Calculated properties

| formula | symmetry | system | functional | remark | EA [eV] | lab value |
|---|---|---|---|---|---|---|
| CdCl2-type CdBr2 | - | two-dimensional crystal, 2-layer-thick film | PBE+D3(BJ) | - | 4.14 | - |
| Ta2O5(010) | Cmmm | 13.1 Å thick film | optB88-vdW | - | 4.91 | Ta2O5 (phase not stated): electron affinity 3.2 eV |
| SnGeS2Se2 | Pm | sheet, 2 layers | PBE0@PBE | doubtful | 4.97 | - |
| tetragonal GeO2(100) | - | 8.9 Å thick film | r²SCAN | - | 5.83 | - |
| GaAl4P5(100) | Imm2 | 5.8 Å thick film | r²SCAN | - | 5.04 | - |
| Cu2WS2Se2 | Fmm2 | two-dimensional crystal, 2-layer-thick film | PBE+D3(BJ) | doubtful | 4.38 | - |
| HfTiO4 | P2/c | (001) surface, 7.7 Å film | HSEsol | - | 3.25 | - |
| Cs2SnBr2I4 | I4/mmm | (101) surface, 13.6 Å film | vdW-DF2 | - | 5.19 | - |
| Cu2SO4 | Fddd | two-dimensional crystal, 3-layer-thick film | rVV10 | - | 3.99 | - |
| PbSiAsSb | R3m | sheet, 1 layer | HSE06@PBE | doubtful | 4.04 | - |
| Al2B3N5(100) | C2 | 6.3 Å thick film | GGA-PBE | - | 2.48 | - |
| alpha-GeSe | - | two-dimensional crystal, 4-layer-thick film | LDA | - | 3.94 | GeSe (Pnma): electron affinity 4.27 eV (ionisation energy less the band gap) |
| SnCrTe3 | - | two-dimensional crystal | PBE+U | - | 4.37 | - |
| Zn2SSe(11-20) | P3m1 | 3.9 Å thick film | GGA-PBE | - | 3.26 | - |
| BiSbSeTe2 | R3m | sheet, 3 layers | r2SCAN+D3(BJ) | doubtful | 4.60 | - |
| InGaAl2N4(100) | I-4 | 4.6 Å thick film | HSEsol | - | 3.28 | - |